Simulation summary

AM05 run on TiO2 (titania) (space group I41/amd, #141) finished: ΔE (vs. P63/mmc phase) = 0.16 meV per atom
r2SCAN run on Zr3Co2Cu3 (space group P-62m, #189), uniaxial [0001] strain of -2.25% finished: V/N = 15.5 Å^3/atom
HSE06 run on Ta3NbO10 (space group Cm, #8) finished: lattice parameter along the a axis = 7.666 angstrom, cell parameter along the b axis = 7.694 angstrom, c = 6.789 angstrom, density = 6.882 g/cc, mean distance to the closest neighbouring atom = 1.925 angstrom, β angle of the conventional unit cell = 106.5 °
RPA@r2SCAN run on HfV2C2 (space group C2, #5) finished: E − E(Immm ordering) = 126.1 meV per atom
r2SCAN run on MgSnO3 (magnesium metastannate) (space group P4/mbm, #127) finished: strong-absorption edge at α = 10 × 10⁴ cm⁻¹ = 4.272 eV, reflectivity R(λ = 589 nm) = 10.76 %, refractive index n (λ = 589 nm) = 1.976, imaginary refractive index (589 nm) = 0.000, refractive index n (λ = 193 nm) = 2.146, imaginary refractive index (193 nm) = 0.480
PBEsol run on Fe3Tl2B2 (space group Cmmm, #65) finished: net spin moment = 0.71 μB per atom
r2SCAN+D3(BJ) run on AsSbSeTe2 (space group R3m) finished: density = 6.212 g/cc, mean distance to the closest neighbouring atom = 2.869 angstrom, lattice parameter along the a axis = 4.075 angstrom, c = 59.19 angstrom, As-site bond length averaged over the 6 nearest neighbours = 2.838 angstrom
mTASK run on CsZnP (space group P-6m2), -2.4% uniaxial strain along [1-100], other dimensions held (remark: doubtful) finished: m_h* (harmonic average over directions) = 0.276 m₀
OFR2 run on Rb2SnBrI3 (space group I4mm, #107) (remark: doubtful: it includes the strain energy of another functional's geometry) finished: formation energy per atom = -1.29 eV/atom
BEEF-vdW run on BeHgZn2S4 (space group R3m, #160) finished: G_VRH = 27.56 GPa, Young's modulus (Voigt–Reuss–Hill average) = 72.34 GPa, C11 = 97.62 GPa, C12 = 42.83 GPa, C13 = 40.63 GPa
PBEsol run on Cu6NAsBi2 (space group Fm-3m) finished: formation energy per atom = 0.35 eV/atom
r2SCAN run on Cu4GeTe5 (space group R-3m, #166) (remark: doubtful) finished: near-Fermi-level density of states (DOS, window half-width ≈ 0.2 eV) = 0.538 states/eV per atom
r2SCAN run on MnPt4Fe5 (space group P4/m, #83) finished: near-Fermi-level density of states (DOS, window half-width ≈ 0.2 eV) = 0.562 states/eV per atom, near-E_F spin polarization = -52.17 %, largest on-site spin moment = 3.824 Bohr magnetons
HSE12s run on CdGeTeO6 (space group P312, #149) finished: calculated bandgap energy = 4.25 eV
HSE06 run on AgOF (space group C2/m) (remark: doubtful: it includes the strain energy of another functional's geometry) finished: formation energy per atom = -0.41 eV/atom
BEEF-vdW run on triple perovskite barium nickel niobate, uniaxial [11-20] strain of -1.5% finished: largest on-site spin moment = 1.587 Bohr magnetons; vs measured: unstrained Ba3NiNb2O9 (P-3m1): ordered moment = 1.81 μB (for Ni, 2 K, neutron powder diffraction)